Simulation summary

Within DFT (PBEsol), ZnCd3Se4 (P3m1) is found to have a volume of 27 Å³/atom. Within DFT (PBEsol), Al3Cu (R-3m) (+1% biaxial strain in the (11-20) plane) is found to have a volume of 15 Å³/atom. Sr2TiSnO6 (Fm-3m) was studied in SevenNet-0 (machine-learned potential), where its volume equals 13 Å³/atom. Within DFT (PBEsol), Al2O3 (P3_121) is found to have a volume of 12 Å³/atom. Measurements on Al2O3 (R-3c) find a volume of 8.48 Å³/atom (diffraction). SeBr (Aea2) was studied in MACE-MPA-0+D3(BJ) (machine-learned potential) (remark: doubtful: it relaxed to a cell whose proportions differ from the given one's by over 8%), where its volume equals 31 Å³/atom. When it is measured, the volume is 31.48 Å³/atom (diffraction). ZnAgMg2 (Fm-3m) was studied in PET-OMAD-S (machine-learned potential), where its lowest optical phonon at the zone centre (negative if imaginary) equals 92.41 cm⁻¹. Within DFT (PBEsol), RbOs2O6 (Fd-3m) (+3% biaxial strain in the (001) plane) is found to have a density of states within about 0.4 eV of the Fermi level of 0.621 states/eV per atom, an energy relative to the unstrained cell of 18.79 meV/atom and a mean in-plane stress, positive in tension of 6.784 GPa. Within DFT (r2SCAN), TiSnPb2O6 (P4mm) (-1% biaxial strain in the (001) plane) is found to have an energy relative to the unstrained cell of 2.015 meV/atom and a mean in-plane stress, positive in tension of -2.287 GPa. Within DFT (r2SCAN), SrHfCo2Ga10 (Pmmm) (remark: doubtful: it includes the strain energy of another functional's geometry) is found to have an energy of formation of -0.3 eV/atom. zinc blende GaP (+1% biaxial strain in the (110) plane) was studied in PW91, where its volume equals 22 Å³/atom. In the lab, unstrained GaP (F-43m) shows a volume of 20.24 Å³/atom (diffraction). Within SCAN, cubic HfSrO3 (Pm-3m) (remark: doubtful: it includes the strain energy of another functional's geometry) is found to have an energy relative to the P4mm structure of -0.36 meV/atom. anatase (TiO2) (+1% biaxial strain in the (001) plane) was studied in GW (G₀W₀@PBE), where its calculated smallest direct gap equals 3.861 eV. Experiment gives unstrained TiO2 (anatase, I41/amd) a smallest direct gap of 3.5 eV.